Simulation summary

trigonal Ni2PtFe3 (space group P3m1, No. 156)
functional: GGA-PBEsol
net magnetic moment μ: 1.60 μB/atom

tetragonal Cu2PtMn (space group I4/mmm, No. 139)
functional: HISS
net magnetic moment μ: 1.15 μB/atom

rhombohedral CrAuS2 (space group R-3m, No. 166), biaxial ε_∥ = +2%, (10-10) plane
functional: GGA-PBEsol
net magnetic moment μ: 0.00 μB/atom

tetragonal Co8Pd (space group I4/mmm, No. 139), biaxial ε_∥ = +2%, (001) plane
functional: GGA-PBEsol
net magnetic moment μ: 1.51 μB/atom

NiCN2 (space group P-6m2), at 16 GPa
functional: BEEF-vdW
net magnetic moment μ: 0.00 μB/atom

orthorhombic ZrMnCu2Te4 (space group Fmm2, No. 42)
functional: HSE06
net magnetic moment μ: 0.00 μB/atom

monoclinic RuLu2LiO6 (space group P2_1/c, No. 14), at the lattice parameters of LiLa2RuO6
functional: SOGGA
net magnetic moment μ: 0.30 μB/atom

monoclinic CoInK2O4 (space group Cm, No. 8)
functional: r²SCAN
net magnetic moment μ: 0.00 μB/atom

monoclinic VF2Cl2 (space group P2/c, No. 13)
functional: MS1
net magnetic moment μ: 0.20 μB/atom

orthorhombic MnCa2O3 (space group Immm, No. 71)
functional: PBEsol+SOC
net magnetic moment μ: 0.54 μB/atom

tetragonal VZrHf2N4 (space group P4mm, No. 99)
functional: r²SCAN
remark: not the ground state
net magnetic moment μ: 0.28 μB/atom

rhombohedral Cu3Rh2 (space group R-3m, No. 166), at the lattice parameters of Au2Cu3
functional: LDA (VWN)
net magnetic moment μ: 0.34 μB/atom

Ba2FeTaO6 (space group Fm-3m)
functional: optB88-vdW
remark: not the ground state
net magnetic moment μ: 0.50 μB/atom

D019 Fe3Ga (space group P63/mmc), -0.8% uniaxial strain along [0001]
functional: r²SCAN+SOC
net magnetic moment μ: 1.79 μB/atom

orthorhombic Zn3Pt6Mo2Cr (space group Cmmm, No. 65)
functional: r²SCAN
remark: not the ground state
net magnetic moment μ: 0.28 μB/atom

orthorhombic PdNi3 (space group Fmmm, No. 69)
functional: vdW-DF-cx
net magnetic moment μ: 0.58 μB/atom
experiment: Ni0.75Pd0.25 (alloy, Fm-3m): saturation moment per atom = 0.59 μB

tetragonal GaCo2Y3 (space group P4/mmm, No. 123)
functional: AM05
remark: doubtful
net magnetic moment μ: 0.15 μB/atom

tetragonal IrFe4 (space group I4/m, No. 87), uniaxially strained by +3% along [110], zero transverse strain
functional: GGA-PBEsol
net magnetic moment μ: 2.11 μB/atom

trigonal MnTiBa2Se6 (space group P-3m1, No. 164), biaxial ε_∥ = +1.5%, (0001) plane
functional: SCAN
remark: not the ground state
net magnetic moment μ: 0.30 μB/atom

tetragonal CuCo3 (space group P4/mmm, No. 123)
functional: r²SCAN
net magnetic moment μ: 1.36 μB/atom

TiRuNiAl (space group F-43m), on the lattice of TiRuRhAl
functional: r²SCAN+SOC
net magnetic moment μ: 0.20 μB/atom

Sc2ZrTiAu8 (space group I4/mmm)
functional: AM05
net magnetic moment μ: 0.04 μB/atom

CaNi4O8 (space group R-3m), +0.5% biaxial strain in the (0001) plane
functional: LDA
net magnetic moment μ: 0.14 μB/atom

cubic Co4AgNb (space group F-43m, No. 216)
functional: LDA
remark: doubtful
net magnetic moment μ: 0.20 μB/atom

tetragonal Al2CuCo3 (space group P4mm, No. 99)
functional: GGA-PBEsol
net magnetic moment μ: 0.42 μB/atom

tetragonal GaAg3Eu (space group I4mm, No. 107)
functional: GGA-PBEsol
net magnetic moment μ: 1.42 μB/atom

tetragonal RhFr2F5 (space group P4/mmm, No. 123), biaxial ε_∥ = -1%, (001) plane
functional: r²SCAN-L
net magnetic moment μ: 0.00 μB/atom

trigonal PbCoRuO6 (space group P312, No. 149), under 2 GPa
functional: LDA+U
net magnetic moment μ: 0.08 μB/atom

trigonal MnTeF (space group P3m1, No. 156), at the lattice parameters of MnSeF
functional: HSE06
net magnetic moment μ: 1.51 μB/atom

rhombohedral MoV2TiO6 (space group R3, No. 146), +2.4% (11-20) biaxial strain, out-of-plane dimension fixed
functional: MS-B86bl
net magnetic moment μ: 0.51 μB/atom

monoclinic TlMoOCl4 (space group C2, No. 5)
functional: M05-2X
net magnetic moment μ: 0.14 μB/atom

FeSn2 (space group Fmmm)
functional: HSE06
net magnetic moment μ: 0.00 μB/atom